[SevenNet-0+D3(BJ) (machine-learned potential)] Cu₂GaInO₄ (P3̄m1): VRH shear modulus G = 29.86 GPa, isotropic Young's modulus in the Voigt–Reuss–Hill (VRH) scheme = 83.65 GPa, stiffness matrix element C11 = 166.2 GPa, stiffness matrix element C12 = 90.89 GPa, stiffness matrix element C13 = 113.5 GPa, stiffness matrix element C33 = 404.2 GPa
[DFT (PBE)] HfTiO₄ (hafnium titanate) (P3̄m1): electron effective mass m* = 1.21 m₀
[DFT (PBEsol)] GaAl₂P₃ (I4̄m2), (100) in-plane biaxial strain of +2%, no out-of-plane cell relaxation: minimum optical phonon frequency ω_min at the Γ point (imaginary modes negative) = 106.7 cm^-1, relative permittivity ε_r (electronic contribution, averaged over directions) = 9.204, direction-averaged n(0) = 3.034
[DFT (PBEsol)] GaAlNSb (P3m1): atomic volume = 18.6 Å³/atom
[DFT (PBEsol)] ScAlN₂ (P4/mmm): atomic volume = 9.9 Å³/atom
[PET-OMAD-S+D3(BJ) (machine-learned potential)] zircon (ZrSiO₄): atomic volume = 10.8 Å³/atom; vs experiment: volume = 10.95 Å³/atom (diffraction)
[DFT (PBEsol)] KOs2S6 (Fd-3m): atomic volume = 23.1 Å³/atom
[DFT (PBE)] Cd₃S₂Se (P3m1): atomic volume = 27.3 Å³/atom